At the hybrid DFT (HSE06) level, NaAlH4 [Imma] shows a calculated band gap of 5.49 eV.
According to r²SCANh, Y3ThH6 [R-3m] has a calculated band gap of 0.00 eV.
At the hybrid DFT (HSE06) level, LiAlH4 [Pbcn] shows a calculated band gap of 4.21 eV.
According to G0W0 with spin-orbit coupling, BiAlO3 [P212121] has a calculated band gap of 4.44 eV.
According to DFT (r2SCAN), MgBeH4 [Pnma] has a calculated band gap of 5.40 eV.
At the DFT (r2SCAN) level, MgSi2B12 [Cmc21] shows a calculated band gap of 2.07 eV.
In the lab, SrO (Fm-3m) shows a band gap of 5.7 eV. According to r²SCANh, SrO [Pm-3m] has a calculated band gap of 4.14 eV.
According to r²SCAN+rVV10, BiNbO5 [P21/c] has a calculated band gap of 1.55 eV.
At the hybrid DFT (HSE06) level, CaBr2F8 [I422] shows a calculated band gap of 4.89 eV.
According to DFT (r2SCAN), Sr2WO4S [P21/c] has a calculated band gap of 2.00 eV.
According to r²SCAN+U, SrNiIn2O5 [C2/m] has a calculated band gap of 2.03 eV.
According to r²SCAN+U, Ni10Re2O17 [P-3] has a calculated band gap of 1.15 eV.
According to hybrid DFT (HSE06), Na4PdPtTe4 [Pmc21] has a calculated band gap of 1.15 eV.
At the DFT (r2SCAN) level, W2SiO6 [P21/c] shows a calculated band gap of 0.00 eV.
Measurements on ZnTe (F-43m) find a band gap of 2.26 eV (bulk). At the hybrid DFT (HSE06) level, ZnTe [Im-3] shows a calculated band gap of 2.09 eV.
At the r²SCAN+D4 level, La4SbO4I [C2/m] shows a calculated band gap of 0.67 eV.
At the GW (G0W0@r²SCAN) level, K4SrCr3O12 [P-3] (start: r²SCAN) shows a calculated band gap of 6.11 eV.
At the hybrid DFT (HSE06) level, BaAl2Sb2O7 [R32] shows a calculated band gap of 4.44 eV.
At the DFT (r2SCAN) level, Y2Ge3N4 [P21] shows a calculated band gap of 1.34 eV.
At the hybrid DFT (HSE06) level, CaMgTe2 [R-3m] shows a calculated band gap of 2.38 eV.
At the r²SCAN+rVV10 level, GeMoSe5 [Pc] shows a calculated band gap of 1.41 eV.
At the r²SCAN+U level, CoF3 [C2/c] shows a calculated band gap of 2.25 eV.
According to hybrid DFT (HSE06), In12P10S3 [R3] has a calculated band gap of 1.55 eV.
At the DFT (r2SCAN) level, MnCoAl [Imma] shows a calculated band gap of 0.00 eV.
In experiments on In0.25Ga0.75As (alloy, F-43m), the band gap is 1.18 eV (film, strained on GaAs, optical measurement). According to hybrid DFT (HSE06), luzonite-type In0.25Ga0.75As has a calculated band gap of 1.00 eV.
At the DFT (r2SCAN) level, Fe2PdSn [P21/m] shows a calculated band gap of 0.00 eV.
At the hybrid DFT (HSE06) level, Cr2Ti3SiO10 [C2] shows a calculated band gap of 2.35 eV.
In the lab, CrSBr (FeOCl-type layered, Pmmn) shows a band gap of 1.54 eV (scanning tunnelling spectroscopy). At the hybrid DFT (HSE06) level, CrSBr [P-3m1] shows a calculated band gap of 1.80 eV.
At the hybrid DFT (HSE06) level, NaRuO3 [R-3] shows a calculated band gap of 2.32 eV.
According to GW (G0W0@HSE06), Cs4WS5 [P21/m] (start: HSE06) has a calculated band gap of 2.44 eV.
According to r²SCAN+U+rVV10, Cu3Mo2O9 [P-1] has a calculated band gap of 2.07 eV.
According to hybrid DFT (HSE06), TiSiO4 [I41/a] has a calculated band gap of 4.16 eV.